DFT results

* NiCoO3 in R-3, #148: DFT-HSE06 largest spin moment on one atom 1.311 μB
* Nb5BaO8 in P4/m, #83, +0.75% (001) biaxial strain: DFT-HSE06 computed band gap 0.00 eV
* ordered In4.5Ga0.5Pb in P4/mmm, #123, +0.5% (010) biaxial strain: DFT-r2SCAN (remark: doubtful: the k-mesh, or the interpolation on it, may be too coarse) energy relative to the unstrained cell 0.275 meV/atom, mean in-plane stress, positive in tension 0.304 GPa
* ZnMgLi2Na2Te4 in Cm, #8, uniaxially strained by +2.4% along [010]: PBE0 computed smallest direct gap 2.561 eV
* Bi4Lu2O9 in C2, #5, at the lattice parameters of La2Bi4O9: DFT-HSE06 computed smallest direct gap 2.646 eV
* ScCsS2 in P63/mmc, #194: DFT-PBEsol shear modulus (Hill average) 30.76 GPa, Young's modulus (Hill average) 76.80 GPa, elastic constant C11 87.87 GPa, elastic constant C12 30.29 GPa, elastic constant C13 28.18 GPa
* Kr in P63/mmc, #194: TASK mean electron effective mass 0.53 m_e; vs observed: Kr (solid, Fm-3m): electron mass 0.5 m_e (from Wannier series of methyl iodide impurity, impurity absorption spectra)
* BaPt2Si in Pmmn: MACE-MPA-0 (machine-learned potential) (remark: without LO-TO splitting) highest zone-center phonon frequency 325 cm-1
* PtZr2S4Se2 in Cm, #8: r²SCAN+D3(BJ) volume 22.1 Å³/atom
* Y4FeNi3 in I4/mmm: DFT-r2SCAN density 6.448 g/cm³, mean distance to the nearest neighbour 2.890 Å, lattice constant a 4.743 Å, lattice constant c 26.90 Å, mean distance from the Fe site to its 8 nearest neighbours 2.903 Å
* Zr2Al2BaO8 in P-3, #147: DFT-PBEsol bulk modulus 72 GPa
* S in C2/c, #15: r²SCAN+D3(BJ) volume 25.3 Å³/atom; vs observed: S (Fddd): volume 25.76 Å³/atom (298 K, diffraction)
* Ti2HfGeO8 in Cmmm, #65: MACE-MPA-0 (machine-learned potential) bulk modulus 198 GPa
* Al3CuCo3Ag in P4mm, #99: DFT-PBEsol volume 12.8 Å³/atom
* MgGa2SiAs4 in Ama2: SG4 energy relative to the I-42m order 42.89 meV/atom
* ZnMg3SeTe3 in P3m1, #156: DFT-PBEsol volume 30.1 Å³/atom
* elpasolite YNaCs2Br6, +1.6% (001) biaxial strain: DFT-PBEsol (remark: without LO-TO splitting) highest zone-center phonon frequency 205 cm-1
* ordered GaTe0.5Se0.5 in P3m1, #156, P3m1-type order, 0% pairs of dissimilar atoms: MACE-MPA-0+D3(BJ) (machine-learned potential) energy relative to the P-6m2 order with 33% unlike pairs 12.95 meV/atom
* RaPbCl6 in R-3, on the lattice of RaSnCl6: HSE06+BSE binding energy of the lowest direct exciton 1.159 eV, energy of the lowest bright exciton 1.989 eV
* C9H14F6N2O4 in P21, #4: r²SCAN+D3(BJ) (remark: doubtful) mean electron effective mass 8.91 m_e
* Mn5Ru in Amm2: MACE-MPA-0 (machine-learned potential) (remark: without LO-TO splitting) highest zone-center phonon frequency 221 cm-1
* Fe2Ti2Zr2As3 in Ima2, #46: DFT-PBEsol formation energy -0.80 eV/atom
* GeSe2 in I-42d, #122: DFT (LDA) (remark: doubtful: it relaxed to a cell whose proportions differ from the given one's by over 8%) hole mass (harmonic mean over directions) 0.336 m_e
* MnKFrF5 in Pmmm, #47, [001]–[100] shear strain: +5.4%: DFT-HSE06 computed band gap 4.18 eV